Calculated properties

C2TaZr(10-10) surface (R-3m, No. 166), film 5.6 angstroms in thickness by GGA-PBE (remark: doubtful: it includes the strain energy of another functional's geometry) => surface energy 3.60 J/m^2
AlGa4InP6 (P3m1, No. 156), neutral vacancy on the Ga sublattice (V_Ga) (site 2 of 4), supercell of 36 atoms by r2SCAN meta-GGA (remark: doubtful) => total magnetic moment per cell 1 Bohr magnetons
ordered ZrGe0.5Si0.5O4 (I-4, No. 82) by GGA-PBEsol => ε_s 17.1
cubic perovskite KNbO3 by SevenNet-0 (machine-learned potential) => atomic volume 13.4 Å3/atom [experiment: KNbO3 (P4mm): volume 12.98 Å³/atom (diffraction)]
N4Sn3 (P31c, No. 159), neutral vacancy on the N sublattice (V_N) (site 3 of 4), 28-atom supercell, N-rich conditions by r2SCAN meta-GGA (remark: doubtful: it includes the strain energy of another functional's geometry) => formation energy E_f 1.54 eV
CdMg3S6Zn2 (C2, No. 5) by GGA-PBEsol => polycrystalline longitudinal sound velocity 5.385 km s⁻¹, v_t (polycrystal) 2.592 km s⁻¹, Debye characteristic temperature from elastic data 310.9 K
ordered InP0.25Sb0.25As0.5 (Pmm2, No. 25) by PW91 (remark: doubtful: it includes the strain energy of another functional's geometry) => E_mix (ref. In4PSb3 and In4PAs3, both Pmm2) 6.212 meV atom⁻¹
antifluorite Ir2P(111) surface, film 19.4 angstroms in thickness by GGA-PBE => surface energy 1.83 J/m^2
CaZnO2 (P3m1), Cu substituting for Ca (site 1 of 3), 1 in 12 by r2SCAN meta-GGA => total magnetic moment per cell 1 Bohr magnetons, maximum atom-resolved spin moment 0.621 Bohr magnetons
ordered InTe0.25Se0.5S0.25 (P3m1, No. 156) by PBE+D3(BJ) => unit-cell parameter a 4.074 Å, unit-cell edge length c 16.74 Å
BSb, 2D form by HSEsol => electron affinity 4.21 eV
ilmenite MgO3Sn by GGA-PBEsol => unit-cell parameter a 5.279 Å, unit-cell edge length c 14.10 Å, theoretical density 5.593 g/cm³, ⟨d_NN⟩ 2.045 Å, smallest interatomic separation 2.041 Å [experiment: a = 5.25, c = 14.09 Å (ilmenite, X-ray diffraction)]
ordered Mg0.5Zn0.5GeO3 (R3, No. 146), Mg-site Cd (Cd_Mg), 1 of 4 replaced by GGA-PBE => substitution energy 3.99 eV
KMnS2(001) surface (C2/c, No. 15), film 4.9 angstroms in thickness by RPBE+U => calculated electronic band gap 0.00 eV
Sb2Se3 (Pnma, No. 62), 2D form, 1L nanosheet by PBE+D3(BJ) => E_f -0.14 eV atom⁻¹
AgAl(100) surface (P2/m, No. 10), film 8.6 angstroms in thickness by PBE+D3 (remark: doubtful: it includes the strain energy of another functional's geometry) => surface energy 1.37 J/m^2
Pt2Mo-type Ni2V (Immm, No. 71), neutral vacancy on the vanadium sublattice (v_V), supercell of 27 atoms by r2SCAN meta-GGA => electronic DOS in a window of about ±0.4 eV centered on the Fermi energy 0.916 states/eV per atom
S4SnTi (I-4, No. 82) by HSE06 hybrid DFT => calculated widest band gap in the vicinity of the Fermi level 1.838 eV, calculated energy separation between the highest filled and lowest empty states 1.838 eV
layered hexagonal AlN (P63/mmc), (0001) surface, 6.3 Å film by GGA-PBEsol => electron affinity 2.15 eV [experiment: AlN (P63mc): electron affinity 1.9 eV]
rocksalt CsI by SCAN (remark: doubtful: it includes the strain energy of another functional's geometry) => E_f -1.87 eV atom⁻¹ [experiment: CsI (Pm-3m): formation enthalpy -337 kJ/mol, or -1.75 eV/atom (298 K)]
Zr2Fe (I4/mcm), (101) surface, 10.4 Å film by GGA-PBE => electronic DOS in a window of about ±0.2 eV centered on the Fermi energy 1.204 states/eV per atom
Mo2W(010) surface (Fmmm, No. 69), film 4.4 angstroms in thickness by GGA-PBEsol => ⟨d_NN⟩ 2.558 Å, height difference between the highest and lowest nuclei in the film 2.042 Å, smallest interatomic separation 2.549 Å
InPbTe2, (110)-oriented film, ≈13-Å-thick layer, film plane {100} in the underlying cubic frame, outermost Pb exchanged for Ge by GGA-PBE => vacuum work function 4.38 eV
Au4LaO8Rb (I-4, No. 82), neutral Au self-interstitial (Au_i), relative to the pure elements, supercell of 28 atoms by PBE+D3 (remark: doubtful: it includes the strain energy of another functional's geometry) => formation energy E_f 4.47 eV